Within hybrid DFT (HSE06), CaCoS₂O₈ [C2/m, no. 12] (uniaxial strain ε = +0.5% along [100]) is found to have a maximum distance from O to its first-shell neighbors of 1.481 Å and a mean lateral strain ε_lat of -0.088 %. Within DFT-LDA, CaLu₃Se₄ [Cmmm, no. 65] (remark: doubtful: it includes the strain energy of another functional's geometry) is found to have a heat of formation of -1.8 eV atom⁻¹. Within PET-OMAD-S (machine-learned potential), ZnGeN₂ (zinc germanium dinitride) [R3m, no. 160] is found to have an average volume per atom of 11 Å^3/atom. Measurements on ZnGeN2 (Pna21) find a volume of 11.40 Å³/atom (diffraction). SrMnSO₆ [P312, no. 149] was studied in SevenNet-l3i5 (machine-learned potential) (remark: without LO-TO splitting), where its highest-frequency Γ mode without LO–TO splitting equals 712 1/cm. Within optB88-vdW, TaSe₂ (tantalum(IV) selenide) [R-3m, no. 166] ((0001) plane strained biaxially by +1.6%) is found to have a theoretical Eg of 0.0 eV. In experiments on unstrained TaSe2 (P63/mmc), the band gap is 0 eV (a metal, no gap). Within hybrid DFT (HSE06), KNa₂PO₄ [I-42m, no. 121] (remark: doubtful: it includes the strain energy of another functional's geometry) is found to have a heat of formation of -2.3 eV atom⁻¹. Within DFT (r2SCAN), MnNiSn [P6₃/mmc, no. 194] is found to have a heat of formation of -0.2 eV atom⁻¹. Within DFT-LDA, TiO₂ (titanium(IV) oxide) [P4₁2₁2, no. 92] (remark: doubtful) is found to have a direction-averaged hole mass mh (harmonic mean) of 1.263 m₀. Experimentally, TiO2 (anatase, I41/amd) has a hole mass of 0.8 m_e (298 K). Within hybrid DFT (HSE06), CaAgZnSi₂ [I-4m2, no. 119] (remark: without LO-TO splitting) is found to have a highest-frequency Γ mode without LO–TO splitting of 464 1/cm. Within PBEsol+SOC, VNiSi [Pnma, no. 62] is found to have an electronic DOS in a window of about ±0.4 eV centered on the Fermi energy of 0.786 states/eV per atom. UPt [Cmcm, no. 63] ((001) plane strained biaxially by +1.2%) was studied in DFT (PBEsol) (remark: doubtful: a label or description may not fit the structure that was computed), where its lowest zone-center optical phonon frequency (negative if imaginary) equals 64.69 1/cm. La₂RhPdB₂N₂ [C222, no. 21] was studied in PET-OMat-S (machine-learned potential), where its polycrystalline shear wave velocity equals 2.846 km/s and its Debye temperature derived from elastic moduli equals 390.1 K.